Calculated properties

When β-bismuth monoiodide (C2/m) (+1.5% biaxial strain parallel to (001)) is calculated with PBE+D3(BJ), the a is 14.77 Å, the cell length b is 4.437 Å, the lattice parameter c is 10.46 Å, the ρ$_{calc}$ is 6.940 g/cm3, the average nearest-neighbor distance ⟨d$_{NN}$⟩ is 3.098 Å and the shortest bond length from Bi to its first coordination sphere is 3.054 Å. When BiI (C2/m) is measured, a = 14.251, b = 4.43, c = 19.976 Å (single crystal, 300 K, single-crystal X-ray diffraction, on the paper's own axes).
We ran PBE on MgZnF$_{4}$ (P$\bar{4}$2$_{1}$m) (+1% biaxial strain parallel to (001)) and found that its a is 4.791 Å, its lattice parameter c is 6.225 Å, its ρ$_{calc}$ is 3.851 g/cm3, its average nearest-neighbor distance ⟨d$_{NN}$⟩ is 2.027 Å, its shortest bond length from F to its first coordination sphere is 2.018 Å and its distance from F to its farthest first-shell neighbor is 2.078 Å.
We ran PBE+U on Co$_{2}$SeO$_{4}$F$_{2}$ (C2/c) and found that its a is 15.34 Å, its cell length b is 5.372 Å, its lattice parameter c is 9.200 Å and its cell angle beta (conventional cell) is 126.7 deg.
We ran PBEsol on Ti$_{2}$Nb$_{3}$VN$_{6}$ (P3m1) (+3% biaxial strain parallel to (0001)) and found that its a is 3.095 Å, its lattice parameter c is 14.52 Å, its ρ$_{calc}$ is 7.022 g/cm3, its average nearest-neighbor distance ⟨d$_{NN}$⟩ is 2.142 Å, its shortest bond length from V to its first coordination sphere is 2.076 Å and its distance from V to its farthest first-shell neighbor is 2.129 Å.